Simulation summary

SrZnGa3 (Fmm2) by HSE06 → average volume per atom 21.0 Å^3/atom
TaMo3Rh2Co2 (Fmm2) by PBEsol → average volume per atom 13.7 Å^3/atom
Y3NiGa3Sn2 (P-62m) by PBEsol → average volume per atom 20.9 Å^3/atom
TeP2O6F2 (P-3) by r2SCAN+rVV10 → average volume per atom 13.9 Å^3/atom
KNa2AsO4 (I-42m) by SevenNet-0 (machine-learned potential) → average volume per atom 15.9 Å^3/atom
BiSb3Te6 (Imm2) by PBEsol → average volume per atom 31.1 Å^3/atom
Bi2Sb2S3Se3 (Pmc21) by SevenNet-0+D3(BJ) (machine-learned potential) → average volume per atom 24.8 Å^3/atom
Co6HfSi4 (P-6m2) by PBEsol → average volume per atom 11.5 Å^3/atom
K2Po (Fm-3m) by PET-MAD-S 1.6 (machine-learned potential) → average volume per atom 48.0 Å^3/atom
Ca3MgO12 (C2) by MACE-MPA-0+D3(BJ) (machine-learned potential) → average volume per atom 11.6 Å^3/atom
Ru4FeGa5 (P4/mmm) by r2SCAN (remark: doubtful) → average volume per atom 13.4 Å^3/atom
Tl2ZnSiTe4 (I-42m) by r2SCAN → average volume per atom 31.3 Å^3/atom
ZrSn3Se8 (P2/m) by rev-vdW-DF2 → average volume per atom 26.2 Å^3/atom
wurtzite GaSb by PET-OMat-S (machine-learned potential) → average volume per atom 30.0 Å^3/atom
Sn2ZnO3 (Pmn2_1) by MACE-MPA-0+D3(BJ) (machine-learned potential) → average volume per atom 19.3 Å^3/atom
PaCl4 (I4_1/amd) by PBEsol → average volume per atom 25.7 Å^3/atom [expt.: volume 26.25 Å³/atom (diffraction)]
Pt6AgAu3Cu4 (P1) by EAM (force field) → average volume per atom 14.3 Å^3/atom
YScRh2Te2 (P-4m2) by PBEsol → average volume per atom 21.3 Å^3/atom
CsKPtTe2 (Imm2) by HSE06 → average volume per atom 36.4 Å^3/atom
theta-Al2Cu (I4/mcm) by MACE-MPA-0 (machine-learned potential) → average volume per atom 14.9 Å^3/atom [expt.: volume 14.96 Å³/atom (diffraction)]
YRu2CP (Cmcm) by r2SCAN → average volume per atom 14.6 Å^3/atom
Al2Te2ClI (P1) by MACE-MPA-0+D3(BJ) (machine-learned potential) → average volume per atom 33.3 Å^3/atom
Ca4AgAuCu8As6 (I-42m) by r2SCAN → average volume per atom 17.7 Å^3/atom
In2Al3Sb5 (Imm2) by HSE06 → average volume per atom 31.5 Å^3/atom